Computed values

1. P2WO8 [P-3m1, trigonal]: rVV10 (remark: without LO-TO splitting) highest-frequency Γ mode without LO–TO splitting 1246 cm-1
2. nickel monoxide [R-3m, rhombohedral], scandium substituting for nickel (Sc_Ni), 1/14 substitution: DFT-PBEsol (remark: doubtful: the moment doesn't fit the electron count, so bands are partly filled on this k-mesh) calculated largest energy gap near the Fermi level 0.735 eV, calculated HOMO-LUMO energy gap ΔEHL 0.000 eV; vs experimental value: undoped NiO (R-3m): band gap 4.0 eV (powder, O K-edge x-ray emission and absorption)
3. AgIrAu10 [P-1]: DFT-r2SCAN vL (polycrystal) 3.260 km s⁻¹, polycrystalline transverse sound velocity 1.215 km s⁻¹, θD^el 159.0 K
4. Ti2NbPd (110) [P4/mmm, tetragonal], slab thickness = 11.2 Å: SOGGA vacuum work function 4.19 eV
5. Al5P3As2 [Cm], S substituting for P (site 2 of 3), 1 in 15: DFT-HSE06 calculated largest energy gap near the Fermi level 2.078 eV, calculated HOMO-LUMO energy gap ΔEHL 0.000 eV
6. Y2Nb2C3 (110) [C2/m, monoclinic], slab thickness = 9.7 Å: MACE-MPA-0 (machine-learned potential) γ_surf 1.81 J m⁻²
7. Hf4TiSSe9 [Cm, monoclinic], 2D form, layer count 2: HSE06+D3 mean nearest-neighbour distance 2.597 Å, thickness t measured between outermost atomic centres 9.530 Å, mean interlayer d-spacing 6.328 Å
8. Mo3GeSi5 (110) [Imm2, orthorhombic], slab thickness = 12.2 Å: DFT-HSE06 calculated band gap 0.00 eV
9. ScTiN [Pnma], neutral N vacancy, 24-atom cell, from the pure elements: DFT-HSE06 (remark: doubtful: it includes the strain energy of another functional's geometry) formation energy 4.64 eV
10. PtNi2, (001)-oriented slab, ~11 Å thick: HSE12s calculated band gap 0.00 eV
11. La4N2SSe2 (010) [C2/m, monoclinic], slab thickness = 8.0 Å: DFT-HSE06 calculated band gap 1.61 eV
12. Ca5Pb3 (10-11) [P63/mcm, hexagonal], slab thickness = 10.4 Å: DFT-HSE06 conduction band minimum below the vacuum level 2.76 eV
13. LaPdGeP [P4/nmm, tetragonal]: v2-sregTM density of electronic states g(E) within roughly 0.2 eV on either side of the Fermi level 0.498 states/eV per atom
14. D03 Cu3Al: OFR2 density of electronic states g(E) within roughly 0.4 eV on either side of the Fermi level 0.267 states/eV per atom
15. Rh2PdZn3 [P4/mmm], neutral Zn vacancy (8-fold site), 24-atom cell: DFT-r2SCAN mean radial displacement of the defect's first coordination shell (positive outward) -0.070 Å, maximum atomic displacement in the host lattice 0.088 Å
16. CdHg2ZnS4 (100) [I-42m, tetragonal], slab thickness = 14.3 Å: DFT-r2SCAN conduction band minimum below the vacuum level 5.59 eV
17. La2YGaN [P4/mmm]: v2-sregTM density of electronic states g(E) within roughly 0.4 eV on either side of the Fermi level 0.513 states/eV per atom
18. Ge3C5 [Cm, monoclinic]: DFT-r2SCAN formation enthalpy 0.69 eV/atom
19. Sc5Co4Sn [P4/mmm, tetragonal]: HSE12s calculated band gap 0.00 eV
20. WIr2In (110) [P4/mmm, tetragonal], slab thickness = 16.1 Å: DFT-PBEsol vacuum work function 4.70 eV
21. Ta2WN3 [P3, trigonal]: r²SCAN-L density of electronic states g(E) within roughly 0.4 eV on either side of the Fermi level 0.384 states/eV per atom
22. Rb2TeCl2Br4 (101) [I4/m, tetragonal], slab thickness = 18.3 Å: r²SCAN+D4 valence band maximum below the vacuum level 6.15 eV
23. Cs2TcBr6 [Fm-3m, cubic]: DFT-r2SCAN V/N 34.2 Å³ per atom
24. cobalt phosphoselenide [P21/c, monoclinic]: DFT-HSE06 average electron effective mass 0.65 m0